compound	symmetry	case	functional	remark	result	experiment
Ga7AlN8	Cm	-	PBE	-	volume 12 Å³/atom	-
GeSe	-	sheet, +2.25% uniaxial strain along a shortest lattice vector	LDA	-	conduction band minimum below the vacuum level 3.7 eV	-
ZnCd4Te5	Imm2	-3% biaxial strain in the (001) plane	PBE	-	electron effective mass 0.06 m0	-
Hg4GaVO8	F222	+3.6% shear strain between [001] and [010]	PBE+D3(BJ)	-	energy difference ΔE with respect to the unstrained lattice 0.347 meV per atom; tangential stress 0.203 GPa	-
WC-type WN	-	+1% biaxial strain in the (0001) plane	WC	doubtful	energy difference ΔE with respect to the unstrained lattice 3.610 meV per atom	-
V4Ni3O6F6	C2	-	PBE+U	-	formation energy from the elements -2.1 eV/atom	-
1T-HfS2	-	-3% biaxial strain in the (0001) plane	PBE+D3(BJ)	without LO-TO splitting	highest-frequency Γ mode without LO–TO splitting 350 cm-1	unstrained HfS2 (1T, P-3m1): highest zone-centre phonon 337.4 cm⁻¹ (single crystal, 300 K, Raman scattering)
MoWSe4	P-6m2	-	HSE06	-	calculated Eg 1.2 eV	Mo0.5W0.5Se2 (monolayer, P63/mmc): optical gap 1.63 eV (monolayer, 12 K, photoluminescence)
GeC5	P3m1	+2.4% biaxial strain in the (0001) plane	LDA	-	electron effective mass 0.45 m0	-
TiO2	P3221	-	SevenNet-l3i5 (machine-learned potential)	-	volume 20 Å³/atom	TiO2 (P42/mnm): volume 10.41 Å³/atom (diffraction)
HT-clinoenstatite MgSiO3	-	+0.5% uniaxial strain along [100]	PBE	-	volume 11 Å³/atom	unstrained MgSiO3 (Pbca): volume 10.43 Å³/atom (diffraction)
K2NiF4-type MoSr2O4	-	-	PBEsol	-	electronic density of states near the Fermi level (within about 0.2 eV) 0.359 states/eV per atom	-
PbAs2Se2Te2	R-3m	on the lattice of PbAs2S2Te2	r2SCAN+rVV10	-	softest optical mode frequency at q = 0 (negative if unstable) 38.00 cm-1	-
TiNb	R-3m	-	PET-OMat-S (machine-learned potential)	-	volume 18 Å³/atom	-
Ti2CaBaO6	P4/mmm	+0.8% uniaxial strain along [110]	PBE	-	energy difference ΔE with respect to the unstrained lattice 0.584 meV per atom; uniaxial stress σ (positive in tension) 2.113 GPa	-
SnTiCa2O6	P4/mmm	-	PBE	-	calculated Eg 1.8 eV	-
Sr2NbTiO6	P4/mmm	+0.75% shear strain between [110] and [001]	PBE	-	electronic density of states near the Fermi level (within about 0.2 eV) 0.204 states/eV per atom; energy difference ΔE with respect to the unstrained lattice 0.188 meV per atom; tangential stress 0.627 GPa	-
CdSnO3	R32	-	MACE-MPA-0 (machine-learned potential)	-	second-order elastic constant C44 45.91 GPa; polycrystalline Poisson's ratio ν (Hill average) 0.346; longitudinal sound velocity vl (polycrystalline) 5.389 km/s; transverse sound velocity vt of the polycrystalline aggregate 2.612 km/s; Debye temperature (elastic) 368.1 K	CdSnO3 (perovskite structure, Pnma): longitudinal speed of sound 6.33 km/s (polycrystal), transverse speed of sound 3.38 km/s (polycrystal)
GaAlInAs3	Cm	-	PET-MAD-S 1.6 (machine-learned potential)	-	volume 25 Å³/atom	-
WSeTe	-	two-dimensional (2D) nanosheet	HSE06	-	calculated Eg 2.0 eV	-
KNaNiF4	Fmm2	+1% biaxial strain in the (110) plane	r2SCAN	-	maximum local spin moment 1.704 Bohr magnetons; energy difference ΔE with respect to the unstrained lattice 0.501 meV per atom; mean in-plane stress σ∥ (positive = tensile) 0.906 GPa	-
ZrS2	-	two-dimensional (2D) nanosheet, -1.5% biaxial strain in its plane	r2SCAN	-	conduction band minimum below the vacuum level 5.3 eV	-
Al2PAs	P-4m2	-	LDA	-	volume 21 Å³/atom	-
YAH (AlYO3)	-	-	PBE	-	calculated Eg 3.6 eV	-